Simulation summary

PtTi2S2Se4 (P3m1, no. 156)
functional: rVV10
bulk modulus B: 42 GPa

In6P2As3Sb (P-4m2, no. 115)
functional: AK13
calculated direct band gap: 0.638 eV

calcium oxide (CaO) (P63/mmc, no. 194)
functional: HSE06+BSE
n(589 nm) with excitonic effects: 1.937
experiment: CaO (cubic, Fm-3m): refractive index 1.83 (at 589 nm, light microscopy)

PtLaP (P63/mmc, no. 194)
functional: PBEsol
volume: 20.6 Å³/atom

RuTa2 (P-3m1, no. 164)
functional: HSE12
volume: 16.2 Å³/atom

A15 SnTa3
functional: vdW-DF3-opt1
volume: 18.3 Å³/atom
experiment: volume 18.36 Å³/atom (diffraction)

Al3Cu4Ti (I4/mmm, no. 139)
functional: MACE-MPA-0 (machine-learned potential)
bulk modulus B: 129 GPa

NiLaGe2Si (I4mm, no. 107)
functional: PBEsol
ab-plane ρ × λ: 14.83 10⁻¹⁶ Ω m²
ρ0 × λ (∥ c): 44.32 10⁻¹⁶ Ω m²
Poisson's ratio (Voigt–Reuss–Hill average): 0.280
speed of sound (longitudinal, polycrystalline): 5.138 km/s
polycrystalline shear wave velocity: 2.842 km/s
elastic Debye temperature θD: 361.8 K

Ga4Al3Sb4As3 (R3m)
functional: PBEsol
ΔEf: -0.21 eV/atom

CdLiCsS2 (P3m1, no. 156)
functional: r2SCAN
unit-cell parameter a: 4.250 Å
length of lattice vector c: 8.403 Å
density ρ: 3.998 g/cm³
average nearest-neighbor distance ⟨dNN⟩: 2.715 Å

InTl2Rb3O6 (C2/m, no. 12)
functional: DSH
calculated direct band gap: 3.559 eV

D019 Co3W (P63/mmc, no. 194), biaxially strained by -1% in the (0001) plane
functional: PBEsol
remark: without LO-TO splitting
top zone-centre optical mode: 319 cm-1